Computed values

| Compound | Space group | System | Functional | Result | lab value |
|---|---|---|---|---|---|
| hcp ruthenium metal | P63/mmc | (0001) plane strained biaxially by +1% | GFN1-xTB (tight binding) | energy relative to the unstrained cell 4.129 meV/atom; mean in-plane stress, positive in tension 4.395 GPa | - |
| HfVO4 (hafnium vanadium oxide) | I41md | - | DFT-PBEsol | theoretical band gap 0.00 eV | - |
| PtGe3Se3Te | P4/mmm | -1% uniaxial strain along [110] | DFT-r2SCAN | lattice constant a 5.583 Å; lattice constant c 5.502 Å; density 7.530 g/cm³; mean distance to the nearest neighbour 2.751 Å; shortest distance from Pt to its first shell of neighbours 2.751 Å; longest distance from Pt to its first shell of neighbours 2.791 Å | - |
| Ta3AlC2 MAX phase | - | - | PET-OMat-S (machine-learned potential) | volume 13.4 Å³/atom | volume = 13.32 Å³/atom (293 K, diffraction) |
| SrPd2As2 (strontium palladium arsenide) | I4/mmm | at 4 gigapascals | WC | density of states within about 0.2 eV of the Fermi level 0.353 states/eV per atom | - |
| alpha-germanium(IV) nitride | - | biaxially strained by +3% in the (11-20) plane, cell otherwise fixed | DFT-PBEsol | theoretical band gap 1.65 eV | - |
| intermetallic Ni3Au | R-3m | - | SevenNet-l3i5 (machine-learned potential) | bulk modulus 171 GPa | - |
| In2BNAs2 | P3m1 | - | PET-MAD-S 1.6 (machine-learned potential) | formation energy -0.03 eV/atom | - |